Simulation summary

Formula, Symmetry, Case, Functional, Result, measured
PtTe, "R-3m, rhombohedral", -, HSE06+D3(BJ), density of states within about 0.4 eV of the Fermi level 0.360 states/eV per atom, -
hexagonal Mn3Sn, "P63/mmc, hexagonal", -, HISS, density of states within about 0.4 eV of the Fermi level 0.439 states/eV per atom; spin polarisation near the Fermi level -58.96 %; largest spin moment on one atom 4.260 μB, "ordered moment = 2.54 μB (single crystal, for Mn, single-crystal neutron diffraction at 300 K)"
Ru2Al3, I4/mmm, -, mBEEF, density of states within about 0.4 eV of the Fermi level 0.278 states/eV per atom, -
Sr2MgPt2Sn3, "Cm, monoclinic", -, r2SCAN, density of states within about 0.4 eV of the Fermi level 0.357 states/eV per atom, -
TiW2NbSe8, P-6m2, "In substituting for W, 12.5% In", HSE06, density of states within about 0.4 eV of the Fermi level 0.320 states/eV per atom, -
L12 PdCu3, -, -, PBEsol+SOC, density of states within about 0.4 eV of the Fermi level 0.398 states/eV per atom, -
Ti3TaRu2, P4/mmm, "neutral Ta-on-Ru antisite, 24-atom cell", PBEsol, density of states within about 0.4 eV of the Fermi level 0.833 states/eV per atom, -
Ti2VCN2, "I4/mmm, tetragonal", "Va(C)×, 30-atom cell", HSE06, density of states within about 0.4 eV of the Fermi level 0.317 states/eV per atom, -
NbO (niobium(II) oxide), "Pm-3m, cubic", "Cl(O), 1 in 12", LDA, density of states within about 0.4 eV of the Fermi level 0.470 states/eV per atom, -
Au7Al3, P63mc, "Hg substituting for Al, 1 in 12", HSEsol, density of states within about 0.4 eV of the Fermi level 0.227 states/eV per atom, -
SrMg4Ga2, Cmmm, "neutral B interstitial, 42-atom cell", r2SCAN+SOC, density of states within about 0.4 eV of the Fermi level 0.369 states/eV per atom, -
A15 Mo3Pt, Pm-3n, "Mn substituting for Mo, 1 in 24", r2SCAN, density of states within about 0.4 eV of the Fermi level 0.944 states/eV per atom; spin polarisation near the Fermi level -2.05 %; net spin moment of the cell 2.339 μB; largest spin moment on one atom 3.425 μB, -